Computed values

With r2SCAN+SOC, we obtain for TaMnPd$_6$ (P4/mmm, No. 123) (at p = 10 GPa) a net magnetic moment of 0.6 μB per atom.

With DFT-r2SCAN, we obtain for In$_3$N$_2$As (I$\bar{4}$m2, No. 119) an elastic Debye temperature of 281.9 K.

With optB88-vdW, we obtain for IrGa (P6$_3$/mmc, No. 194) a calculated band gap of 0.0 eV.

Calculations on Au$_8$AgIn$_2$ (C2/m, No. 12) with PET-OMAD-S (machine-learned potential) yield a volume of 18 Å³ per atom.

With HSE06+D3(BJ), we obtain for C$_6$H$_4$INO (P2$_1$, No. 4) a calculated smallest direct gap of 2.068 eV.

In the lab, Zn2SiO4 (R-3) shows a volume of 12.52 Å³/atom (diffraction). Calculations on Zn$_2$SiO$_4$-II with vdW-DF-cx yield a volume of 11 Å³ per atom.

Calculations on MgSbTe$_2$Br (C2/m, No. 12) with mBEEF yield a volume of 33 Å³ per atom.

Calculations on Ca$_2$ZrO$_4$ (I4/mmm, No. 139) with DFT-PBEsol yield a calculated smallest direct gap of 3.346 eV.

Calculations on V$_2$NiAl$_2$B$_2$ (Cmmm, No. 65) ((001) biaxial strain, ε = -1%) with PBEsol+DMFT yield a largest lasting moment of a d shell in the paramagnet of 0.248 μB, a largest instantaneous moment of a d shell of 1.819 μB and a mass enhancement of the quasiparticles of 1.258.

With DFT-PBEsol, we obtain for PbZrPI (R3m, No. 160) a volume of 28 Å³ per atom.

Calculations on HfTiSnS6 (R-3) (+0.75% uniaxial strain along [11-20]) with r2SCAN+D3(BJ) yield a volume of 22 Å³ per atom.

With RPA@r2SCAN, we obtain for ordered Mg$_{0.5}$Zn$_{0.5}$Ag (P4/mmm, No. 123) a formation energy of -0.1 eV per atom.

With HISS+SOC, we obtain for HfNi$_4$Li (F$\bar{4}$3m, No. 216) a density of states within about 0.2 eV of the Fermi level of 0.395 states/eV per atom.

Calculations on Sr$_2$CdZnO$_2$S$_2$ (P3m1, No. 156) with DFT-r2SCAN yield a mean electron effective mass of 0.27 electron masses.

Calculations on In$_5$CN$_4$ (I4/m, No. 87) ((110) biaxial strain, ε = +0.75%) with DFT-PBEsol yield a density of states within about 0.2 eV of the Fermi level of 0.456 states/eV per atom, an energy relative to the unstrained cell of 1.185 meV/atom and a mean in-plane stress, positive in tension of 2.198 GPa.

Calculations on CuCo2Al3 (I4/mmm) (+2.25% shear strain between [100] and [001]) with mBEEF yield a density of states within about 0.4 eV of the Fermi level of 0.467 states/eV per atom.